Computed values

PET-MAD-S 1.6 (machine-learned potential) run on delta-AuSn, -2% [11-20] uniaxial strain finished: E_strained − E_unstrained = 1.635 meV per atom, uniaxial stress (+ tensile, − compressive) = -1.037 GPa
DFT (LDA) run on L10 FePt, +1.6% (001) biaxial strain, out-of-plane dimension fixed finished: net magnetic moment μ = 1.63 Bohr magnetons per atom; vs lab value: unstrained FePt (P4/mmm): net moment = 1.7 μB/atom
WC run on FeBi2Se4, sheet, +3% biaxial strain in its plane finished: electron work function = 4.95 eV
HSEsol run on trigonal ordered Ga0.75Al0.25As (space group P3m1), +0.75% [0001] uniaxial strain finished: calculated E_gap = 1.34 eV; vs lab value: Ga0.75Al0.25As (alloy, F-43m): band gap = 1.81 eV (film, 300 K, direct, reflectivity)
DFT-r2SCAN run on ZrSi (space group F-43m) (remark: doubtful: it includes the strain energy of another functional's geometry) finished: E − E(Pnma) = 1304 meV per atom
DFT-PBE run on orthorhombic SrCu2TiSe4 (space group Ama2) finished: ΔH_f = -0.94 eV atom⁻¹
PBE+D3(BJ) run on 6H-CdI2 (space group P-3m1), +1.5% isotropic strain within the (0001) plane finished: lattice constant a = 4.305 Å, lattice parameter c = 20.26 Å, mass density = 5.611 g/cm³, average nearest-neighbor distance = 3.012 Å, shortest Cd–neighbor distance in the first coordination shell = 3.012 Å, longest Cd–X distance (X = first-shell neighbor) = 3.012 Å; vs lab value: unstrained CdI2 (P-3m1 polytype with c = 20.52 A): a = 4.24, c = 20.52 Å; unstrained CdI2 (α): density = 5.67 g/cm³
optB88-vdW run on rhombohedral Hf4ZrC4O (space group R3m), +1.6% [1-100] uniaxial strain finished: density of states within about 0.2 eV of the Fermi energy = 0.276 states/eV per atom
DFT-r2SCAN run on β-CrPO4 (remark: not the ground state) finished: lattice constant a = 5.169 Å, lattice constant b = 7.776 Å, lattice parameter c = 6.146 Å, mass density = 3.951 g/cm³, average nearest-neighbor distance = 1.599 Å, shortest P–neighbor distance in the first coordination shell = 1.503 Å; vs lab value: a = 5.165, b = 7.75, c = 6.131 Å (on the paper's own axes)
revTPSS run on hexagonal ScYN2 (space group P-6m2), pressurized to 5 GPa finished: calculated minimum direct energy gap = 0.805 eV
rVV10 run on CdSnO2 (space group P-6m2) finished: density of states within about 0.2 eV of the Fermi energy = 0.262 states/eV per atom
MACE-MPA-0 (machine-learned potential) run on ZnHgSSe (space group R3m), -1% uniaxial strain along [11-20] finished: E_strained − E_unstrained = 0.416 meV per atom, uniaxial stress (+ tensile, − compressive) = -0.527 GPa